Calculated properties

1. Nb₂SrO₆ [P-31m, no. 162]: r2SCAN average volume per atom 14.4 Å³ per atom; vs experiment: Nb2SrO6 (P21/c): volume = 13.18 Å³/atom (diffraction)
2. ZrPd₂Si₂ [I4/mmm, no. 139]: HSE06 average volume per atom 15.7 Å³ per atom